Calculated properties

At the DFT-r2SCAN level, neodymium dioxide (NdO2) (C2/m, No. 12) shows an average volume per atom of 14.3 Å^3/atom.

At the DFT-r2SCAN level, Y6BS5 (C2/m, No. 12) shows an average volume per atom of 21.1 Å^3/atom.

According to HSE06+D3, Sn2ZrSSe5 (Cm, No. 8) has an average volume per atom of 26.3 Å^3/atom.

According to DFT-r2SCAN, PdRbCsSe2 (Imm2, No. 44) has an average volume per atom of 31.3 Å^3/atom.

According to DFT (LDA), ZrSe5 (Cmcm, No. 63) has an average volume per atom of 24.8 Å^3/atom.

At the DFT-r2SCAN level, FeNbTa4 (C2/m, No. 12) shows an average volume per atom of 16.8 Å^3/atom.

According to DFT-r2SCAN, ordered Ca2AgIn0.5Ga0.5 (R-3m, No. 166) has an average volume per atom of 25.7 Å^3/atom.

According to r2SCAN+rVV10, Sb8TeSe2 (C2/m, No. 12) has an average volume per atom of 30.0 Å^3/atom.

At the DFT-HSE06 level, LaInZnSe3 (P21/m) shows an average volume per atom of 31.1 Å^3/atom.

According to DFT-PBEsol, AlAu3Pd3Ni (C2/c, No. 15) has an average volume per atom of 14.8 Å^3/atom.

At the MACE-MPA-0 (machine-learned potential) level, BiSb6As (R3m, No. 160) shows an average volume per atom of 31.9 Å^3/atom.

At the DFT-PBEsol level, Ba2SrIn2As4 (C2/m) shows an average volume per atom of 29.1 Å^3/atom.

At the DFT-PBEsol level, Sc4AsTe4 (I4/m) shows an average volume per atom of 25.6 Å^3/atom.

At the DFT-HSE06 level, CuAgLiPS4 (Aem2, No. 39) shows an average volume per atom of 19.7 Å^3/atom.

According to revTPSS, zircon-type hafnium silicate has an average volume per atom of 10.8 Å^3/atom. As measured, it has a volume of 10.73 Å³/atom (diffraction).

At the PET-OMAD-S (machine-learned potential) level, RhSc5Mg4 (P4/mmm, No. 123) shows an average volume per atom of 21.3 Å^3/atom.

At the SevenNet-l3i5 (machine-learned potential) level, Sc3Ag2Ga4 (C2/m) shows an average volume per atom of 18.6 Å^3/atom.

At the PET-OMat-S (machine-learned potential) level, Cu8Si (I4/mmm) shows an average volume per atom of 11.9 Å^3/atom.

At the PET-OMAD-S (machine-learned potential) level, ordered Mg0.25Cd0.25Zn0.25Hg0.25S (I-4, No. 82) shows an average volume per atom of 22.8 Å^3/atom.

According to r2SCAN+D4, Ga2InAs2Sb (Cm, No. 8) has an average volume per atom of 26.2 Å^3/atom.

According to SevenNet-0 (machine-learned potential), ZrSe (Cmcm, No. 63) has an average volume per atom of 20.5 Å^3/atom.

According to DFT-HSE06, Pt4SnGe3Se4 (P1) has an average volume per atom of 18.9 Å^3/atom.

At the r2SCAN+D3(BJ) level, MoNb2ZrS8 (Pmm2, No. 25) shows an average volume per atom of 19.9 Å^3/atom.

According to MS0, AuPtBaAsSb (P4/nmm, No. 129) has an average volume per atom of 23.1 Å^3/atom.

According to MACE-MPA-0 (machine-learned potential), Al4GaInP2As4 (C2/m, No. 12) has an average volume per atom of 18.6 Å^3/atom.

At the DFT-PBEsol level, PdBaTe (Fdd2, No. 43) shows an average volume per atom of 28.4 Å^3/atom.

At the DFT-r2SCAN level, VZn2O4 (Fd-3m, No. 227) shows an average volume per atom of 10.6 Å^3/atom.

At the DFT-r2SCAN level, AuKBr3 (C2/m, No. 12) shows an average volume per atom of 32.9 Å^3/atom.

At the r2SCAN+SOC level, Y3PdZn3Si2 (P-62m) shows an average volume per atom of 19.2 Å^3/atom.

According to DFT-PBEsol, SnPbSr2O (P4/mmm, No. 123) has an average volume per atom of 25.6 Å^3/atom.

At the DFT-PBEsol level, SrCuGaN (P4/nmm) shows an average volume per atom of 16.7 Å^3/atom.

According to SevenNet-0 (machine-learned potential), CoMnB2 (Pmc2_1, No. 26) has an average volume per atom of 8.0 Å^3/atom.